Ca4BiSe2I in I4/mmm
functional: r²SCAN
a-axis lattice constant: 6.212 Å
c-axis length: 12.56 Å
ρ: 4.481 g cm⁻³
average nearest-neighbor distance ⟨d_NN⟩: 3.074 Å
average distance d_avg from Se to the 6 nearest atoms: 3.119 Å

quartz (silica) in P3221, +1% axial strain in the [0001] direction
functional: r²SCAN
a-axis lattice constant: 4.915 Å
c-axis length: 5.471 Å
ρ: 2.615 g cm⁻³
average nearest-neighbor distance ⟨d_NN⟩: 1.613 Å
smallest first-neighbour distance of silicon: 1.613 Å
d_max from Si to its first coordination shell: 1.617 Å
lab value: unstrained SiO2 (alpha-quartz, P3121): a = 4.913, c = 5.405 Å (powder XRD); unstrained SiO2 (β-quartz (low-temperature, trigonal), P3121): density = 2.65 g/cm³ (298 K)

ordered Mg0.4Zn0.6O in I4/mmm
functional: r²SCAN
a-axis lattice constant: 3.005 Å
c-axis length: 21.22 Å
ρ: 5.628 g cm⁻³
average nearest-neighbor distance ⟨d_NN⟩: 2.115 Å

gallium nitride in R3m, external pressure of 7.5 GPa
functional: r²SCAN
a-axis lattice constant: 3.144 Å
c-axis length: 38.47 Å
ρ: 6.333 g cm⁻³
average nearest-neighbor distance ⟨d_NN⟩: 1.924 Å
smallest first-neighbour distance of gallium: 1.923 Å
d_max from Ga to its first coordination shell: 1.927 Å
lab value: GaN (wurtzite, P63mc) at ambient pressure: density = 6.1 g/cm³ (300 K)

In3GaSe4 in R3m, +1.6% uniaxial strain along [11-20]
functional: r2SCAN+D3(BJ)
a-axis lattice constant: 3.954 Å
c-axis length: 49.94 Å
ρ: 5.325 g cm⁻³
average nearest-neighbor distance ⟨d_NN⟩: 2.598 Å
smallest first-neighbour distance of gallium: 2.515 Å
d_max from Ga to its first coordination shell: 2.616 Å

NiBi2 in C2/m, external pressure of 1 GPa
functional: r²SCAN
a-axis lattice constant: 12.89 Å
b: 4.043 Å
c-axis length: 5.522 Å
ρ: 11.18 g cm⁻³
average nearest-neighbor distance ⟨d_NN⟩: 2.678 Å
smallest first-neighbour distance of bismuth: 2.713 Å

Zn2SnPbSb4 in I-4, external pressure of 6 GPa
functional: r²SCAN
a-axis lattice constant: 6.132 Å
c-axis length: 12.37 Å
ρ: 6.739 g cm⁻³
average nearest-neighbor distance ⟨d_NN⟩: 2.606 Å
smallest first-neighbour distance of lead: 2.824 Å
d_max from Pb to its first coordination shell: 2.824 Å

Ga3Al2N5 in I-4m2, at 2 GPa
functional: r²SCAN
a-axis lattice constant: 3.139 Å
c-axis length: 22.14 Å
ρ: 5.072 g cm⁻³
average nearest-neighbor distance ⟨d_NN⟩: 1.914 Å
smallest first-neighbour distance of gallium: 1.938 Å
d_max from Ga to its first coordination shell: 1.945 Å